Calculations on Sc₄V₂₃NiGe₂₄ (C2) with DFT-PBEsol yield a bulk modulus of 156 GPa. Calculations on Ba₃MoN₃ (P6₃/m) with DFT-r2SCAN yield a bulk modulus of 39 GPa. Calculations on spinel CdAl2S4 (Fd-3m) with r²SCAN+rVV10 yield a bulk modulus of 91 GPa. Measurements on CdAl2S4 (defect chalcopyrite, I-4) find a bulk modulus of 44.6 GPa (second-order Birch-Murnaghan fit, high-pressure X-ray diffraction). With r²SCAN+rVV10, we obtain for Sc₄NiTe (Pnma) a bulk modulus of 78 GPa. With DFT-r2SCAN, we obtain for Ruddlesden-Popper Sr₃Mo₂O₇ a bulk modulus of 159 GPa. With DFT-r2SCAN, we obtain for HoHfGe (P4/nmm) a bulk modulus of 95 GPa. Calculations on CuGa5Se8 (C2) with r²SCAN+rVV10 yield a bulk modulus of 49 GPa. Calculations on Ba5V5O14 (P-3m1) with r²SCAN+U yield a bulk modulus of 98 GPa. Calculations on BaHoAgTe3 (Cmcm) with DFT-r2SCAN yield a bulk modulus of 38 GPa. Calculations on Ti₅In₂Sb (I4/mmm) with DFT-r2SCAN yield a bulk modulus of 117 GPa. Calculations on AgAuTeSe3 (P21/m) with r²SCAN+rVV10 yield a bulk modulus of 34 GPa. Calculations on La4Se7S (P1) with r²SCAN+D4 yield a bulk modulus of 68 GPa. With DFT-r2SCAN, we obtain for TiV₂ (I4/mmm) a bulk modulus of 114 GPa. Calculations on Rh₂Al (Pnma) with DFT-r2SCAN yield a bulk modulus of 226 GPa. With DFT-r2SCAN, we obtain for Ti₃ON (C2/m) a bulk modulus of 208 GPa. Calculations on LaPdI (P-3m1) with r²SCAN+rVV10 yield a bulk modulus of 28 GPa. Calculations on UHf₄N₅ (R-3m) with DFT-r2SCAN yield a bulk modulus of 255 GPa. Calculations on GeSi₂As₃ (Cm) with r²SCAN+D4 yield a bulk modulus of 36 GPa. Calculations on BaPdO₃ (Pm-3m) with DFT-r2SCAN yield a bulk modulus of 134 GPa. Calculations on Y5GeTe4 (I4/m) with r²SCAN+rVV10 yield a bulk modulus of 67 GPa. With r²SCAN+rVV10, we obtain for SbPO4 (P21/m) a bulk modulus of 46 GPa. In experiments on SbPO4 (P21/m), the bulk modulus is 36 GPa (monoclinic layered, 300 K, high-pressure powder XRD). Calculations on Pd₂AgBi (Pmma) with r²SCAN+rVV10 yield a bulk modulus of 127 GPa. With DFT-r2SCAN, we obtain for TiTa₄B₆ (Cmmm) a bulk modulus of 292 GPa. With r²SCAN+rVV10, we obtain for In₂Se₃ (P-3m1) a bulk modulus of 35 GPa. Experiment gives In2Se3 (beta' (monoclinic, layered), C2/m) a bulk modulus of 41.7 GPa (powder, synchrotron XRD in diamond anvil cell). Calculations on double perovskite Ca₂FeSbO₆ with r²SCAN+U yield a bulk modulus of 170 GPa. Calculations on TaCoGe (Pnma) with DFT-r2SCAN yield a bulk modulus of 233 GPa. Calculations on ErCu₄Be (R3m) with DFT-r2SCAN yield a bulk modulus of 125 GPa. Calculations on Mo2O5 (P4/n) with r²SCAN+U yield a bulk modulus of 34 GPa. With DFT-r2SCAN, we obtain for Zn₂MnO₄ (Pbam) a bulk modulus of 155 GPa. Calculations on Pb₃CdSe₄ (R-3m) with DFT-r2SCAN yield a bulk modulus of 56 GPa. Calculations on Ti3NbIn2N2 (P3m1) with DFT (LDA) yield a bulk modulus of 167 GPa. With r²SCAN+U, we obtain for CeCrSbO6 (P-31c) a bulk modulus of 176 GPa.